First-principles data

Within r2SCAN+rVV10, Ir2SnSb (Pmc2_1, No. 26) is found to have an incompressibility of 158 GPa.
Within r²SCAN, SrThN2 (R-3m, No. 166) is found to have an incompressibility of 124 GPa.
Ni3PtSi4 (Pm, No. 6) was studied in r²SCAN, where its incompressibility equals 183 GPa.
Within r²SCAN, AgMg4Ti5O16 (P1, No. 1) is found to have an incompressibility of 128 GPa.
Within r2SCAN+rVV10, β-Sr2SiO4 is found to have an incompressibility of 95 GPa.
Within r²SCAN, CsCl-type ZrZn is found to have an incompressibility of 115 GPa.
MgHfO3 (R3c) was studied in r2SCAN+rVV10, where its incompressibility equals 174 GPa.
Within r2SCAN+rVV10, CsAuTe2Se (C2/c) is found to have an incompressibility of 18 GPa.
BaGa2GeSe6 (P1, No. 1) was studied in r2SCAN+rVV10, where its incompressibility equals 34 GPa.
TbTiGe (I4/mmm, No. 139) was studied in r²SCAN, where its incompressibility equals 91 GPa.
Within r²SCAN, Sr4SiN4 (P-1) is found to have an incompressibility of 76 GPa.
Within r²SCAN, ScNb2O6 (P4_2/mnm, No. 136) is found to have an incompressibility of 213 GPa.
Within r²SCAN, CoSi15N32 (R-3, No. 148) is found to have an incompressibility of 348 GPa.
Within r2SCAN+rVV10, PbGeS2 (Pmc21) is found to have an incompressibility of 42 GPa.
Within r²SCAN, Ca3PI3 (I4_132, No. 214) is found to have an incompressibility of 24 GPa.
Within r2SCAN+rVV10, Ag24AuP7Te32 (P1) is found to have an incompressibility of 36 GPa.
Sc2RhSn6 (Cmmm, No. 65) was studied in r²SCAN, where its incompressibility equals 74 GPa.
Within r²SCAN, Ti7Re(CO3)16 (P-1, No. 2) is found to have an incompressibility of 39 GPa.
Within r²SCAN, HfTaMn (Imma, No. 74) is found to have an incompressibility of 129 GPa.
ordered CdSe0.5S0.5 (P3m1, No. 156) was studied in r2SCAN+D4, where its incompressibility equals 57 GPa.
Within r²SCAN, MoPt15B16 (Cm, No. 8) is found to have an incompressibility of 206 GPa.
Within r2SCAN+rVV10, Ba(SCN)2 (C2/c, No. 15) is found to have an incompressibility of 21 GPa.
chalcopyrite-type ZnSiP2 was studied in r2SCAN+rVV10, where its incompressibility equals 96 GPa. Measurements on ZnSiP2 (I-42d) find a bulk modulus of 97.5 GPa (powder).
Rh2Al9 (P2_1/c, No. 14) was studied in r²SCAN, where its incompressibility equals 115 GPa.
Within r²SCAN, PbIn2O5 (Cmcm, No. 63) is found to have an incompressibility of 140 GPa.
PbAc4Te3 (I4/mmm, No. 139) was studied in r2SCAN+rVV10, where its incompressibility equals 53 GPa.
Mg2NbN3 (C2/c, No. 15) was studied in r²SCAN, where its incompressibility equals 155 GPa.
YAP (YAlO3) was studied in r2SCAN+rVV10, where its incompressibility equals 213 GPa. Experimentally, YAlO3 (Pnma) has a bulk modulus of 192 GPa (GdFeO3-type perovskite, isothermal, from high-pressure compression).
Within LDA, Ni3B (Pnma) is found to have an incompressibility of 278 GPa.
Within r²SCAN, ordered Zr0.5Ti0.5As (P6_3mc, No. 186) is found to have an incompressibility of 126 GPa.
Within r2SCAN+rVV10, NaAgBi (P4/nmm, No. 129) is found to have an incompressibility of 32 GPa.
Within r2SCAN+rVV10, La3Ir4Ge4 (Immm, No. 71) is found to have an incompressibility of 139 GPa.